When Y3CdAlS7 (P6_3) ((0001) plane strained biaxially by +0.75%) is calculated with GGA-PBEsol, the lattice constant a is 9.641 Å, the lattice constant c is 6.136 Å, the density is 4.239 g/cm³, the mean distance to the nearest neighbour is 2.490 Å, the shortest distance from Al to its first shell of neighbours is 2.249 Å and the longest distance from Al to its first shell of neighbours is 2.256 Å.
We ran GGA-PBEsol on TiNb2N3 (P-3m1) and found that its lattice constant a is 3.034 Å, its lattice constant c is 7.602 Å, its density is 7.555 g/cm³ and its mean distance to the nearest neighbour is 2.149 Å.
When a nanosheet of ZnO is calculated with PBE+D4+U, the electron affinity is 3.12 eV.
When Fe7CoPdNi5 (P4mm) ((001) plane strained biaxially by -1.5%) is calculated with GGA-PBEsol, the density of states within about 0.4 eV of the Fermi level is 0.933 states/eV per atom, the spin polarisation near the Fermi level is -22.77 %, the largest spin moment on one atom is 2.607 μB, the energy relative to the unstrained cell is 3.657 meV/atom and the mean in-plane stress, positive in tension is -3.465 GPa.
We ran HSE on a nanosheet of GeS and found that its calculated band gap is 2.43 eV.
We ran WC on a nanosheet of TaS2 (remark: without LO-TO splitting) and found that its highest zone-center phonon is 370 cm⁻¹.
We ran r²SCAN on ST12 Ge and found that its shear modulus (Hill average) is 55.04 GPa, its Young's modulus (Hill average) is 128.4 GPa, its Poisson's ratio (Hill average) is 0.167, its Vickers hardness (empirical estimate) is 8.311 GPa and its longitudinal speed of sound in a polycrystal is 4.891 km/s. In experiments on Ge (Fd-3m), the shear modulus is 54.5 GPa (isotropic aggregate from single-crystal data), the Young's modulus is 132 GPa, the Poisson's ratio is 0.26 (296 K), the Vickers hardness is 7.5 GPa (single crystal, 300 K) and the longitudinal speed of sound is 5.41 km/s.
We ran r2SCAN+D3(BJ)-ATM on Ruddlesden-Popper Ba3Zr2S7 (I4/mmm) ((001) plane strained biaxially by -0.8%) and found that its calculated band gap is 0.81 eV. Experimentally, unstrained Ba3Zr2S7 (P42/mnm) has a band gap of 1.28 eV (single crystal, 295 K, photoluminescence peak).
When ZrTa2C3 (Immm) is calculated with revPBE, the density of states within about 0.4 eV of the Fermi level is 0.288 states/eV per atom.
We ran r²SCAN on NaLiSiH6 (F-43m) (remark: without LO-TO splitting) and found that its highest zone-center phonon is 1987 cm⁻¹.
We ran GGA-PBEsol on InGaSTe (Pmn2_1) (ε = +3% along [100], all other strain components zero) and found that its mean distance to the nearest neighbour is 2.591 Å, its shortest distance from Te to its first shell of neighbours is 2.664 Å and its longest distance from Te to its first shell of neighbours is 2.713 Å.
We ran MACE-MPA-0 (machine-learned potential) on AlSb (F-43m) and found that its Vickers hardness (empirical estimate) is 3.776 GPa, its longitudinal speed of sound in a polycrystal is 4.591 km/s, its transverse speed of sound in a polycrystal is 2.461 km/s and its elastic Debye temperature is 263.6 K. When it is measured, the Knoop hardness is 4 GPa, the longitudinal speed of sound is 4.85 km/s (298 K), the transverse speed of sound is 2.84 km/s and the Debye temperature is 292 K.